DFT results

Q: What does r2SCAN give for Cs2SiF6 [Fm-3m]?
A: The formation energy is -3.43 eV per atom.
Experimentally, Cs2SiF6 (Fm-3m) has a formation enthalpy of -2801 kJ/mol (298 K).

Task: estimate the r2SCAN+U result for monoclinic ZrV3O9 [Cc, #9].
Answer: gain of a spin spiral over the lowest collinear order 0.0 meV per magnetic atom, angle from collinear of the spiral's nearest spins that turn 0.00 ° and twist of the spin spiral 0 ° per nm

Task: estimate the r2SCAN result for triclinic InRhVO6 [P-1, #2] (remark: the magnetic order is undecided).
Answer: largest atomic moment 0.39 μB, magnetisation 0.06 T, size of the spin polarisation at Fermi level 16 % and lead of parallel spins over the best other order -3 meV per magnetic atom

Task: estimate the r2SCAN result for monoclinic LaAu3C3 [C2/m, #12].
Answer: formation energy -0.40 eV per atom

Task: estimate the r2SCAN result for L21 Ni2ZnGe.
Answer: formation energy -0.21 eV per atom

Task: estimate the r2SCAN result for LaTiTaN4 [P21/c].
Answer: magnetic moment 0.00 μB per atom

Q: What does r2SCAN+rVV10 give for rhombohedral indium monoantimonide (InSb) [R-3m, #166]?
A: The volume is 35.0 Å³ per atom.
Experimentally, InSb (F-43m) has a volume of 33.85 Å³/atom (diffraction).

Q: What does r2SCAN+U give for HgNi2O3 [R-3m]?
A: The magnetic moment is 0.00 μB per atom.

Task: estimate the r2SCAN result for hexagonal NbV2As3 [P-6m2, #187].
Answer: magnetic moment 0.00 μB per atom

Q: What does r2SCAN give for trigonal Ca3MnGe4As2 [P-3m1, #164]?
A: The volume is 23.8 Å³ per atom.

Q: What does r2SCAN give for tetragonal Li2ZnGe [I4/mmm, #139] (treated as non-magnetic)?
A: The calculated band gap is 0.00 eV.

Task: estimate the r2SCAN result for Y2TaO5 [Cm].
Answer: magnetic moment 0.00 μB per atom

Q: What does r2SCAN give for rhombohedral Y5N4 [R-3m, #166]?
A: The magnetic moment is 0.00 μB per atom.

Task: estimate the r2SCAN+U result for monoclinic copper monoxide (CuO) [C2/c, #15].
Answer: largest atomic moment 0.64 μB and lead of parallel spins over the best other order -68.6 meV per magnetic atom
In experiments on CuO (monoclinic, C2/c), the ordered moment is 0.6 μB (for Cu).

Q: What does r2SCAN+rVV10 give for monoclinic SnW2Se6 [C2/m, #12]?
A: The formation energy is -0.45 eV per atom.

Task: estimate the PBEsol+DMFT at 600 K with a fixed double counting, paramagnetic result for tetragonal Ni2Pd4Ag [I4/mmm, #139] (double counting: fixed, bands: pbesol, kelvin: 600).
Answer: paramagnet's gap by DMFT 0.0 eV, mass enhancement by DMFT 1.98, electronic heat capacity coefficient γ by DMFT, per formula unit 66.2 mJ/(mol K²), paramagnet's largest lasting local moment along one axis by DMFT 0.67 μB and largest instantaneous local moment along one axis by DMFT 1.08 μB

Q: What does r2SCAN+U give for AgFe4F14 [P-1]?
A: The calculated band gap is 1.59 eV.

Q: What does r2SCAN+rVV10 give for Zn3SnO5 [Pmma]?
A: The volume is 11.9 Å³ per atom.

Q: What does DD-r2SCANH give for tetragonal calcium orthosilicate (Ca2SiO4) [I-42d, #122]?
A: The calculated band gap is 8.05 eV.

Task: estimate the r2SCAN result for cubic AlCr3S4 [Pm-3m, #221].
Answer: bulk modulus 95 GPa

Q: What does r2SCAN give for tetragonal SrTiC [P4/nmm, #129]?
A: The formation energy is -0.38 eV per atom.

Q: What does PBEsol give for tetragonal CaYFe4Si4 [P4/mmm, #123]?
A: The formation energy is -0.62 eV per atom.

Task: estimate the r2SCAN with spin-orbit coupling result for orthorhombic ordered Sr0.5Ca1.5PbSnPo3Te [Fmmm, #69].
Answer: band gap by r2SCAN with spin-orbit coupling 0.00 eV

Task: estimate the HSE06 result for SrAg2F4 [R-3m].
Answer: calculated least direct gap 3.21 eV and calculated band gap with spin-orbit coupling 2.90 eV